{"compound": "half-Heusler yttrium palladium bismuthide", "system": "under uniaxial strain of +2% in the [110] direction", "experimental value": "unstrained YPdBi (F-43m): band gap = 0.1 eV (4.6 K, scanning tunnelling spectroscopy)", "method": "HSE03", "computed band gap [eV]": 0.00}
{"compound": "HfSnS2Se2", "system": "sheet", "method": "HSE06", "computed band gap [eV]": 0.64}
{"compound": "Hf₂SnGeO₈", "space_group": "Immm", "system": "(001) in-plane biaxial strain of -0.8%", "method": "HSE06", "computed band gap [eV]": 3.61}
{"compound": "Pt₃Fe", "space_group": "P4/mmm", "system": "(001) in-plane biaxial strain of +2.4%", "method": "PBE", "computed band gap [eV]": 0.00}